First-principles data

With r2SCAN meta-GGA, we obtain for fcc praseodymium (331) in Fm-3m a work function of 2.93 eV. When Pr (hexagonal, P63/mmc) is measured, the work function is 2.7 eV (photoelectric).
Calculations on the point defect V(O)× in orthorhombic yttrium nickelate with r2SCAN meta-GGA yield a change of the net moment by a vacancy of 2 μB.
With r2SCAN meta-GGA, we obtain for monoclinic MnGa4O8 in C2/m a bulk modulus of 169 GPa.
With r²SCAN+D4, we obtain for triclinic ordered GeTe0.125Se0.875 in P-1 a bulk modulus of 25 GPa.
With r2SCAN meta-GGA, we obtain for orthorhombic VWAsP (011) in Pmn21 (remark: on the P side of (011), with the saddle 0.68 eV below the gas) a barrier to splitting gaseous H2O in r2SCAN of 0.00 eV.
Calculations on rhombohedral Li3YNi8 (0001) in R3m (slab: large) with RPBE yield an adsorption energy of F by RPBE of -1.638 eV.
With RPBE, we obtain for monoclinic Ru2Ir3 (20-1) in C2/c an adsorption energy of N by RPBE of -0.40 eV.
Calculations on Hf2MnCo5B2 in P4/mbm with r2SCAN meta-GGA yield a volume of 11.3 Å³/atom.
With r2SCAN meta-GGA, we obtain for orthorhombic Sc2Co2Al (001) in Immm an adsorption energy of whole H2 in r2SCAN of -0.15 eV.
Calculations on monoclinic Sc5Ge2 (110) in C2/c with r²SCAN+rVV10 yield a work function of 3.12 eV.
Calculations on the point defect V(Ir)× in cubic FeIr3 in Pm-3m with r2SCAN meta-GGA yield a change of the net moment by a vacancy of 0.43 μB.
With r²SCAN, against HSE06's band edges, we obtain for the point defect Na(Cd) in orthorhombic CdGaON in Pca21 a defect's acceptor level, above the valence-band top of 0.87 eV, a defect's deepest level, from the nearer band edge of 0.78 eV, a peak of the defect's emission of 0.27 eV and a defect's classical barrier to capture of 0.04 eV.
Calculations on rhombohedral Ho3CrO6 (11-23) in R-3 with r²SCAN+U (remark: may be polar) yield a surface energy of 1.51 J/m2.
With r2SCAN meta-GGA, we obtain for triclinic In32RhS31 in P1 a density of 5.04 g/cm³, an energy above competing phases of 46 meV/atom and a cohesive energy of 3.37 eV/atom.
Calculations on cubic Ba6Mg23 (100) in Fm-3m with RPBE yield an adsorption energy of OH by RPBE of -1.76 eV, an adsorption energy of Cl by RPBE of -2.94 eV and an adsorption energy of Cl less that of OH by RPBE of -1.18 eV.
Calculations on monoclinic Nb6C5 (compare: mixture) with DFT-LDA yield a volume in LDA of 11.76 Å³ per atom and a formation energy in LDA of -0.692 eV per atom. As measured, it has a volume of 12.00 Å³/atom (diffraction).
With HSE06 hybrid DFT, we obtain for hexagonal LiU3O8 in P-6 a net moment of 0.00 μB/atom.
Calculations on the (101) surface of LiRh3Zn4 in I4/mmm with r2SCAN meta-GGA yield a surface energy of 1.64 J/m2.
Calculations on monoclinic Gd2PdAl3 (10-1) in P21/m with r2SCAN meta-GGA yield a work function of 3.20 eV.
With r²SCAN+D4, we obtain for tetragonal Ta3Te2 in I4/mmm a shear modulus of 29 GPa and a Young's modulus of 76 GPa.
With r²SCAN+rVV10, we obtain for orthorhombic ZrSn2 in Fddd an elongation of the equilibrium shape of 1.16, a flatness of the equilibrium shape of 1.01, a share of the equilibrium shape on its main form of face of 34 %, a mean surface energy of the equilibrium shape of 1.368 J/m², a formation energy of a 5 nm particle of -0.254 eV per atom and a sphericity of the equilibrium shape of 0.96.
With r2SCAN meta-GGA, we obtain for tetragonal Sc3Ru2ZnC in P4/mmm a net moment of 0.00 μB/atom.
With HSE06 hybrid DFT, we obtain for tetragonal Ga2SiS in I-42d a theoretical least direct gap of 2.18 eV, a theoretical band gap with spin-orbit coupling of 2.07 eV, a density of 3.82 g/cm³ and an energy above competing phases of 60 meV/atom.
With HSE06 hybrid DFT, we obtain for trigonal Cs2SnSb2S6 in P-3 a theoretical least direct gap of 2.09 eV and a theoretical band gap with spin-orbit coupling of 1.90 eV.
Calculations on Co2TaSe2 in Pnma with r²SCAN+rVV10 yield an energy of formation of -0.46 eV/atom.
Calculations on orthorhombic Cu9Al27SbAs17Se18 in Pmm2 with r²SCANh yield a net moment of 0.00 μB/atom.
Calculations on monoclinic YAl3N4 in Cm with r²SCAN+rVV10 yield a net moment of 0.00 μB/atom.
With r²SCAN+U+rVV10, we obtain for FeTa2S6 in P1 a net moment of 0.00 μB/atom.
With r²SCAN+DMFT at 600 K with a fixed double counting, paramagnetic, we obtain for orthorhombic MnFe14Si in Cmmm (double counting: fixed, kelvin: 600) a paramagnet's gap by DMFT of 0.0 eV and a largest instantaneous local moment along one axis by DMFT of 3.05 μB.
Calculations on monoclinic BaAu2Zn3 in C2/m with r2SCAN meta-GGA yield a bulk modulus of 60 GPa.
With r2SCAN meta-GGA, we obtain for orthorhombic Ba2Ga6O11 (011) in Pnnm (remark: may be polar) a surface energy of 1.41 J/m2.
With r2SCAN meta-GGA, we obtain for tetragonal SmZrPt6 (113) in P4/mmm a surface energy of 1.91 J/m2.